Computed values

Within HSEsol, tetragonal RuSrO3 in I4/mcm, #140 is found to have a net magnetic moment μ of 0.40 μB/atom. When RuSrO3 (orthorhombic perovskite, Pnma) is measured, the saturation moment per atom is 0.32 μB (single crystal, magnetization).
Within DFT (PBEsol), the VHfO4 (100) surface in P2_1, #4 (14.4 Å film) is found to have a work function Φ of 5.13 eV.
A neutral ruthenium vacancy defect in Al2CoRu in P4/mmm, #123 (32-atom cell) was studied in DFT (PBEsol), where its mean density of states in a window of roughly ±0.4 eV centred on E_F equals 0.557 states/eV per atom.
Au2SbAsO8 in C2 was studied in DFT (PBE) (remark: doubtful), where its CBM effective mass equals 3.49 m₀.
Within PET-OMAD-S (machine-learned potential), a neutral N-on-As antisite in Ga3AlN2As2 in Cmm2 (32-atom cell, from the pure elements) is found to have a defect formation energy of -0.82 eV.
The (010) surface of Cd2SnO4 in Pbam (5.0 Å film) was studied in HSE06@PBE, where its VBM depth below vacuum equals 6.89 eV.
Within MACE-MPA-0 (machine-learned potential), a neutral nitrogen vacancy defect (next to 6 Nb) in Nb3HfN4 in P-6m2, #187 (32-atom cell, from the pure elements) is found to have a defect formation energy of 1.92 eV.
Within DFT (PBEsol), neutral interstitial copper in ZnHgS2 in P6_3mc, #186 (32-atom cell) is found to have a calculated energy of the lowest unoccupied state relative to the highest occupied state of 0.000 eV.
Within DFT (PBE), the (010) surface of Ge2N2O in Cmc21 (8.7 Å film) is found to have an E_vac − E_CBM of 4.87 eV.
Within revPBE, the (100) surface of HfO2 in P42/nmc (5.3 Å film) is found to have an E_vac − E_CBM of 1.96 eV. Experiment gives HfO2 (phase not stated) an electron affinity of 2.5 eV.
the NaNO2 (100) surface in Imm2, #44 (8.9 Å film) was studied in HSE06@PBE, where its VBM depth below vacuum equals 6.72 eV.
Within PBE+U, the CoLiF4 (010) surface in P2_1/c, #14 (9.6 Å film) (remark: not the ground state; doubtful: it includes the strain energy of another functional's geometry) is found to have a surface energy of 0.51 J m⁻².
Within HSE06@PBE, the SiGe (0001) surface in P-6m2, #187 (12.9 Å film, hydrogen-capped) is found to have a calculated E_gap of 1.29 eV. Experiment gives Si0.5Ge0.5 (alloy, amorphous) an optical gap of 1.43 eV (film, hydrogenated a-Si,Ge:H, about 50 at.% Ge, magnetron sputtered, Tauc plot).
KSn4P3O12 in R3c was studied in DFT (r2SCAN), where its calculated E_gap equals 4.12 eV.
the CoRhV2Ge2 (100) surface in Pmn2_1, #31 (5.6 Å film) was studied in DFT (r2SCAN), where its work function Φ equals 4.61 eV.
the MoWTa (100) surface in Fmm2, #42 (6.4 Å film) was studied in PET-MAD-S 1.6 (machine-learned potential), where its surface energy equals 3.59 J m⁻².
Phosphorus replacing germanium in Si2CGe in I-42d, #122 (1 in 8) was studied in LAK, where its calculated widest band gap in the vicinity of the Fermi level equals 0.824 eV and its calculated energy of the lowest unoccupied state relative to the highest occupied state equals 0.000 eV.
Within DFT (PBEsol), the (11-20) surface of InScO3 in R3c (5.4 Å film) is found to have a mean nearest-neighbor separation of 2.034 Å, a slab thickness d between the centres of the outermost atoms of 4.575 Å and a minimum interatomic distance of 1.982 Å.
A neutral boron vacancy defect in Ru2ThB2 in Fddd, #70 (30-atom cell) was studied in DFT (r2SCAN), where its mean density of states in a window of roughly ±0.4 eV centred on E_F equals 0.377 states/eV per atom.
Within DFT (PBEsol), Mg3CdO4 in Pm, #6 is found to have an average distance d_avg from Mg to the 4 nearest atoms of 1.991 Å.
tetragonal zircon VBiO4 was studied in HSEsol, where its calculated lowest direct bandgap equals 3.683 eV.
The (110) surface of Co2FeAl in Fm-3m (4.0 Å film) was studied in SevenNet-0 (machine-learned potential), where its surface energy equals 2.40 J m⁻².
A neutral aluminum vacancy defect in AlInO3 in R32, #155 (40-atom cell, from the pure elements) was studied in WC (remark: doubtful: it includes the strain energy of another functional's geometry), where its defect formation energy equals 12.05 eV.
the WC-type NbN (11-20) surface (10.3 Å film) was studied in PW91 (remark: doubtful: it includes the strain energy of another functional's geometry), where its surface energy equals 2.87 J m⁻².
Within r²SCAN+D3(BJ), neutral interstitial oxygen in Pt2SnSe6 in P-3m1, #164 (36-atom cell, from the pure elements) is found to have a defect formation energy of -0.38 eV.
Within DFT (r2SCAN), a sheet of WTa2S6 (remark: doubtful: the cell and its end members may not have kept one structure) is found to have a mixing energy relative to isostructural WS2 and TaS2 sheets of 15.32 meV atom⁻¹.
Within DFT (PBE), the Pd2Ir2GeSi (11-20) surface in P3m1, #156 (8.2 Å film) is found to have a surface energy of 1.44 J m⁻².
Within DFT (PBEsol), TiZrSe2S2 in Cmmm, #65 is found to have a mean density of states in a window of roughly ±0.4 eV centred on E_F of 0.223 states/eV per atom.
Within DFT-LDA, a sheet of 3R-NbSe2 (3 layers) is found to have a mean density of states in a window of roughly ±0.2 eV centred on E_F of 0.894 states/eV per atom.
Within DFT (PBEsol), Pt3Pd2La in Cmmm, #65 is found to have a mean density of states in a window of roughly ±0.4 eV centred on E_F of 0.705 states/eV per atom and a mixing enthalpy with respect to P6/mmm LaPd5 and P6/mmm LaPt5 of 9.588 meV atom⁻¹.
A neutral aluminum vacancy defect (site 2 of 4) in Al5Ta3 in Pmmm, #47 (32-atom cell) was studied in rSCAN, where its mean density of states in a window of roughly ±0.4 eV centred on E_F equals 0.431 states/eV per atom.
A sheet of InSb3Se2Te4 in Pm, #6 (2 layers) was studied in hybrid DFT (HSE06) (remark: doubtful), where its VBM depth below vacuum equals 4.69 eV.